beta-Ag2Te (P21/c): theory against experiment

### Cohesive energy
| source | value | notes |
|---|---|---|
| DFT (r2SCAN) | 2.76 eV/atom | calculated |
| DFT (PBE) | 2.55 eV/atom | calculated |
| r2SCAN+rVV10 | 3.03 eV/atom | calculated |
| lab | 2.82 eV per atom | heats of formation |

### Volume
| source | value | notes |
|---|---|---|
| PBE0 | 23.31 Å³/atom | calculated |
| hybrid DFT (HSE06) | 23.36 Å³/atom | calculated |
| r2SCAN+D3 | 22.41 Å³/atom | calculated |
| DFT-LDA | 21.03 Å³/atom | calculated |
| DFT (PBEsol) | 21.82 Å³/atom | calculated |
| MACE-MPA-0 (machine-learned potential) | 23.54 Å³/atom | calculated |
| HSEsol | 22.14 Å³/atom | calculated |
| DFT (r2SCAN) | 23.05 Å³/atom | calculated |
| revPBE | 24.32 Å³/atom | calculated |
| HSE06+D3 | 21.54 Å³/atom | calculated |
| DFT (PBE) | 23.45 Å³/atom | calculated |
| r2SCAN0 | 23.19 Å³/atom | calculated |
| the RPA on the volume (on r2SCAN's orbitals) | 22.42 Å³/atom | calculated |
| PET-OMAD-S (machine-learned potential) | 21.89 Å³/atom | calculated |
| lab | 22.58 Å³/atom | 295 K, diffraction |
| lab | 22.56 Å³/atom | 297 K, diffraction |
| lab | 22.61 Å³/atom | diffraction |

### Formation energy
| source | value | notes |
|---|---|---|
| DFT (r2SCAN) | -0.094 eV/atom | calculated |
| DFT-LDA | -0.014 eV/atom | calculated |
| HSE06+D3 | -0.127 eV/atom | calculated |
| HSEsol | -0.137 eV/atom | calculated |
| r2SCANh | -0.138 eV/atom | calculated |
| PBE+D3 | -0.031 eV/atom | calculated |
| DFT (PBE) | -0.058 eV/atom | calculated |
| r2SCAN+D3 | -0.082 eV/atom | calculated |
| r2SCAN, corrected for spin-orbit coupling | -0.088 eV/atom | calculated |
| DFT (PBEsol) | -0.037 eV/atom | calculated |
| HSE06, corrected for spin-orbit coupling | -0.152 eV/atom | calculated |
| PBE0 | -0.172 eV/atom | calculated |
| hybrid DFT (HSE06) | -0.156 eV/atom | calculated |
| PET-OMat-S+D3(BJ) (machine-learned potential) | -0.038 eV/atom | calculated |
| lab | -36 kJ/mol, or -0.124 eV/atom | formation enthalpy, monoclinic, 298 K |
| lab | -37.2 kJ/mol, or -0.129 eV/atom | formation enthalpy, 298 K |